DFT results

## YAB (yttrium aluminum borate) in R32
r2SCAN+rVV10 results
mean atomic volume: 8.9 Å³ per atom
measured: volume = 9.02 Å³/atom (diffraction)

## hexagonal tantalum monocarbide in P6_3/mmc
r²SCAN results
ρ × λ: 20.4 10⁻¹⁶ Ω m²
resistivity times electron mean free path along the axis where the product is smallest: 17.7 10⁻¹⁶ Ω m²
ρλ figure of merit along the least favorable axis: 29.1 10⁻¹⁶ Ω m²
charge-current spin polarization P_j (majority spin positive): 0.00 %

## monoclinic ScTi3N3(101) surface in Cm
r²SCAN results
surface formation energy: 1.77 J/m2

## La3Rh9SiB5 in P-6m2
r²SCAN results
shear modulus μ: 90 GPa
Young's modulus of elasticity: 234 GPa

## patronite vanadium tetrasulphide in C2/c
r²SCAN results
ρ: 2.62 g/cm3
signed distance to the hull of all other phases (positive above): -34 meV atom⁻¹
E_coh per atom: 3.96 eV/atom
measured: density = 2.81 g/cm³ (patronite)

## tetragonal Be2GeSiP4 in I-4
r²SCAN results
shear modulus μ: 73 GPa
Young's modulus of elasticity: 175 GPa

## ZnWO3F2 in C2/m
r2SCANh results
mean atomic volume: 13.4 Å³ per atom

## Rh11VO18 in P-3
r2SCAN+U results
bulk modulus B_0: 249 GPa